First-principles data

rhombohedral Ti₂Nb₂Ru [R3̄m]
functional: HSE
elastic constant C33: 286.3 GPa
elastic constant C44: 56.61 GPa
highest zone-centre vibration of the computed cell: 275.7 cm⁻¹
Poisson's ratio (Hill average): 0.351
longitudinal speed of sound in a polycrystal: 5.745 km/s
transverse speed of sound in a polycrystal: 2.753 km/s

rhombohedral MgCdZn₃Se₅ [R3m]
functional: GGA-PBEsol
bulk modulus: 57 GPa

tetragonal ordered CoGa₀.₅Al₀.₅ [P4/mmm]
functional: r²SCAN
formation energy: -0.39 eV per atom

tetragonal Ti₂Ru₃AgAl₂ [I4̄m2]
functional: PET-MAD-S 1.6 (machine-learned potential)
shear modulus (Hill average): 84.95 GPa
Young's modulus (Hill average): 219.9 GPa
elastic constant C11: 296.6 GPa
elastic constant C12: 123.0 GPa
elastic constant C13: 129.7 GPa
elastic constant C33: 248.7 GPa

tetragonal Li₂RaGeSe₄ [I4̄2m]
functional: r²SCAN
volume: 26.9 Å³ per atom

Ca3AsBr3 [Pm-3m]
functional: r²SCAN
calculated smallest direct gap: 2.010 eV

ZrHf3C4 [Cmmm], on the lattice of ZrTa3C4
functional: GGA-PBEsol
electron-phonon coupling constant λ: 0.143
electrons' mean free path at 300 K: 31.60 nm

trigonal Ag₂GaTlO₄ [P3̄m1]
functional: WC
density of states within about 0.2 eV of the Fermi level: 0.219 states/eV per atom

tetragonal Nb₃Pt₄ [I4/mmm]
functional: GGA-PBEsol
formation energy: -0.60 eV per atom

orthorhombic LaNiO₃ [Imma]
functional: r²SCAN+rVV10
calculated band gap: 0.00 eV
observed: LaNiO3 (R-3c): band gap 0 eV (a metal, no gap)

orthorhombic Li₄CuAsBrCl [Imm2]
functional: optPBE-vdW
remark: doubtful
electron effective mass: 0.33 electron masses

tetragonal ordered In₀.₅Al₀.₅Ag₃ [P4/mmm]
functional: PET-MAD-S 1.6 (machine-learned potential)
lowest optical phonon at the zone centre (negative if imaginary): 62.65 cm⁻¹

alpha-BeCl2 [Ibam]
functional: r²SCAN+rVV10
calculated smallest direct gap: 7.210 eV

orthorhombic CaIn₂O₄ [Cmcm]
functional: BLYP
electron effective mass: 0.21 electron masses

monoclinic ordered Hg₀.₂₅Zn₀.₇₅Te [Cm]
functional: r²SCAN+D3(BJ)
formation energy: -0.42 eV per atom

triclinic Zn₄Si₃GeN₈ [P1], pressure: 6 GPa
functional: HSE
calculated band gap: 4.78 eV